Simulation summary

Q: What does GFN1-xTB (tight binding) give for SiGe [P-3m1, #164] (-4.5% [0001] uniaxial strain)?
A: The min. optical phonon freq. at Γ (imag. as negative) is 42.70 1/cm.

Task: estimate the PBE+D3(BJ) result for β-InSe (biaxially strained by +1.5% in the (0001) plane).
Answer: min. optical phonon freq. at Γ (imag. as negative) 17.84 1/cm

Task: estimate the CHGNet 0.3.0 (machine-learned potential) result for BaZrO3 [Cmmm, #65] (in the unit cell of PbZrO3).
Answer: min. optical phonon freq. at Γ (imag. as negative) 92.86 1/cm

Task: estimate the CHGNet 0.3.0+D3(BJ) (machine-learned potential) result for zinc-blende GaSb (-4.5% biaxial strain parallel to (111), zero out-of-plane strain).
Answer: min. optical phonon freq. at Γ (imag. as negative) 159.8 1/cm

Q: What does SevenNet-0 (machine-learned potential) give for V3Fe [Fm-3m, #225]?
A: The min. optical phonon freq. at Γ (imag. as negative) is 74.70 1/cm.

Task: estimate the MACE-MPA-0 (machine-learned potential) result for TiSiO4 [Pmc2_1, #26].
Answer: min. optical phonon freq. at Γ (imag. as negative) -41.67 1/cm

Q: What does PBE give for rutile SnO2?
A: The min. optical phonon freq. at Γ (imag. as negative) is 73.63 1/cm.

Q: What does MACE-MPA-0 (machine-learned potential) give for AuCu5I6 [P3m1, #156]?
A: The min. optical phonon freq. at Γ (imag. as negative) is 14.51 1/cm.

Q: What does PET-MAD-S 1.6+D3(BJ) (machine-learned potential) give for Cd7S5Se2 [R3m]?
A: The min. optical phonon freq. at Γ (imag. as negative) is 19.29 1/cm.

Task: estimate the Stillinger-Weber (force field) result for CdHgTe2 [P3m1, #156].
Answer: min. optical phonon freq. at Γ (imag. as negative) 45.31 1/cm

Task: estimate the PBE result for CdIn2S4 [Fd-3m, #227].
Answer: min. optical phonon freq. at Γ (imag. as negative) 51.25 1/cm and Δn (n_e − n_o) 0.000

Q: What does r2SCAN+D3(BJ) give for LiCuS [F-43m, #216] (under 12 GPa)?
A: The min. optical phonon freq. at Γ (imag. as negative) is 235.0 1/cm and the mean electronic dielectric constant ε_∞ is 6.604.

Q: What does PBEsol give for KNbO3 [Pm-3m, #221] (+1.2% [111] uniaxial strain)?
A: The min. optical phonon freq. at Γ (imag. as negative) is -199.6 1/cm, the mean electronic dielectric constant ε_∞ is 6.501, the static refractive index n(0) averaged over directions is 2.550 and the Δn (n_e − n_o) is 0.008.
In experiments on unstrained KNbO3 (Amm2), the refractive index is 2.33 (at 633 nm) and the size of the birefringence is 0.1478 (single crystal). In experiments on unstrained KNbO3 (Pm-3m), the electronic permittivity is 4.69.

Task: estimate the PET-OMAD-S (machine-learned potential) result for 4H-GeC.
Answer: min. optical phonon freq. at Γ (imag. as negative) 115.0 1/cm

Task: estimate the PET-OMat-S+D3(BJ) (machine-learned potential) result for InGaS2 [P6_3mc, #186].
Answer: min. optical phonon freq. at Γ (imag. as negative) 22.07 1/cm

Q: What does PET-OMAD-S (machine-learned potential) give for WMo2N3 [Cmc2_1, #36]?
A: The min. optical phonon freq. at Γ (imag. as negative) is 116.7 1/cm.

Task: estimate the LDA result for HfSSe [P3m1, #156] (biaxially strained by -1.5% in the (0001) plane).
Answer: min. optical phonon freq. at Γ (imag. as negative) 106.3 1/cm

Task: estimate the SevenNet-l3i5 (machine-learned potential) result for InAlPSb [R3m, #160].
Answer: min. optical phonon freq. at Γ (imag. as negative) 62.31 1/cm

Task: estimate the PET-OMat-S (machine-learned potential) result for BaCrSb2 [I4/mmm, #139] (remark: not the ground state).
Answer: min. optical phonon freq. at Γ (imag. as negative) -102.4 1/cm

Q: What does PBEsol give for a freestanding sheet of SnSeTe (+3.6% equibiaxial in-plane strain)?
A: The min. optical phonon freq. at Γ (imag. as negative) is 80.18 1/cm.

Task: estimate the LDA result for CsMn2P2 [I4/mmm, #139] (remark: doubtful: the run may have ended in a false, metastable or unconverged electronic or spin state).
Answer: min. optical phonon freq. at Γ (imag. as negative) 78.55 1/cm

Q: What does SevenNet-0 (machine-learned potential) give for Mg3CdN [Pm-3m, #221]?
A: The min. optical phonon freq. at Γ (imag. as negative) is 97.33 1/cm.

Q: What does GFN1-xTB (tight binding) give for a sheet of WSSe?
A: The min. optical phonon freq. at Γ (imag. as negative) is 212.7 1/cm.

Q: What does rev-vdW-DF2 give for 2H-MoTe2 [P6_3/mmc, #194] (biaxially strained by +3% in the (0001) plane)?
A: The min. optical phonon freq. at Γ (imag. as negative) is 24.90 1/cm.